## Ga₄NP₃ in Pmm2, #25
DFT-LDA results
density of states within about 0.2 eV of the Fermi level: 0.014 states/eV per atom

## Al₂NP in P3m1, #156, -0.5% biaxial strain in the (0001) plane
r2SCAN meta-GGA results
strain normal to the (0001) plane: 0.291 %

## hexagonal-diamond germanium in P6₃/mmc, #194, +1.5% uniaxial strain along [1-100]
r2SCAN meta-GGA results
lattice constant a: 4.036 Å
lattice constant c: 6.584 Å
density: 5.242 g/cm³
mean distance to the nearest neighbour: 2.458 Å
shortest distance from Ge to its first shell of neighbours: 2.458 Å
longest distance from Ge to its first shell of neighbours: 2.469 Å
measured: Ge (P63/mmc): a = 3.986, c = 6.577 Å (nanostructure, synchrotron X-ray diffraction); unstrained Ge (diamond cubic, Fd-3m): density = 5.323 g/cm³ (293 K)

## Cu₃AsTe₄ in P4̄3m, #215, at 0.5 GPa
DFT (PBEsol) results
volume: 26 Å³/atom

## EuMnCoP₂ in I4̄m2, #119
MACE-MPA-0 (machine-learned potential) results
volume: 15 Å³/atom

## Pt₃Rh in Pm3̄m, #221, on the lattice of Mn3Rh
HSE06 hybrid DFT results
lowest optical phonon at the zone centre (negative if imaginary): 235.1 cm⁻¹

## barium metaniobate (BaNb₂O₆) in Pbam, #55
N12 results
electron effective mass: 0.90 m_e

## Rb₃GaH₆ in Fm3̄m, #225
r2SCAN meta-GGA results
lowest optical phonon at the zone centre (negative if imaginary): -148.7 cm⁻¹
mean electronic relative permittivity: 3.241
long-wavelength refractive index (mean over directions): 1.800
birefringence (extraordinary less ordinary index): 0.000

## Hg4ZnSe2Te3 in R3m, -1% biaxial strain in the (11-20) plane
GAM results
volume: 35 Å³/atom

## cubic perovskite strontium metasilicate, at 10 GPa
r2SCAN meta-GGA results
calculated band gap: 4.4 eV

## Ti₃Zn₂Al in P2/m, #10
DFT-LDA results
density of states within about 0.4 eV of the Fermi level: 0.932 states/eV per atom

## Rb₂InScS₄ in P3̄m1, #164
PET-MAD-S 1.6 (machine-learned potential) results
remark: without LO-TO splitting
highest zone-center phonon: 351 cm-1

## Ta₆PtSn in Pm3̄, #200
r2SCAN meta-GGA results
remark: doubtful: the average over energy may be far from the value at the Fermi level itself, and can even change the other way
density of states within about 0.2 eV of the Fermi level: 1.306 states/eV per atom

## Si2CGe in P3m1
r2SCAN meta-GGA results
lattice constant a: 3.452 Å
lattice constant c: 5.898 Å
density: 3.843 g/cm³
mean distance to the nearest neighbour: 2.039 Å
shortest distance from C to its first shell of neighbours: 1.915 Å
longest distance from C to its first shell of neighbours: 2.065 Å

## AgInSn₂ in P4/mmm, #123, +4.5% shear strain between [100] and [001]
AM05 results
lowest optical phonon at the zone centre (negative if imaginary): 24.73 cm⁻¹

## BiSb3Te6 in Cm
rVV10 results
remark: without LO-TO splitting
highest zone-center phonon: 154 cm-1

## ZnAl₂SnBi₄ in I4̄2m, #121
PET-OMAD-S (machine-learned potential) results
lowest optical phonon at the zone centre (negative if imaginary): 33.89 cm⁻¹

## HfTaWMo in Cmm2, on the lattice of TiTaWMo
r2SCAN meta-GGA results
mean distance to the nearest neighbour: 2.707 Å
mean distance from the Hf site to its 14 nearest neighbours: 2.978 Å

## CrIr3 in Pm-3m, +3% uniaxial strain along [111], other dimensions held
PBEsol+DMFT results
largest lasting moment of a d shell in the paramagnet: 1.245 μB
largest instantaneous moment of a d shell: 2.394 μB
mass enhancement of the quasiparticles: 1.948

## Mg₂Hg₂Se₃Te in P3m1, #156, +2% biaxial strain in the (0001) plane
vdW-DF3-opt1 results
volume: 30 Å³/atom

## 2Ha-tantalum diselenide, +0.8% uniaxial strain along [1-100]
rev-vdW-DF2 results
lowest optical phonon at the zone centre (negative if imaginary): 14.53 cm⁻¹

## Mg₃Sc₃Au₂ in P6̄2m, #189, on the lattice of Mg3Sc3Rh2
MS-PBEl results
density of states within about 0.2 eV of the Fermi level: 0.740 states/eV per atom

## CsAuO₂ in C2/m, #12
DFT-LDA results
remark: doubtful: it includes the strain energy of another functional's geometry
formation energy: -0.9 eV/atom

## NaCdSb in P4/nmm, #129
r2SCAN meta-GGA results
volume: 27 Å³/atom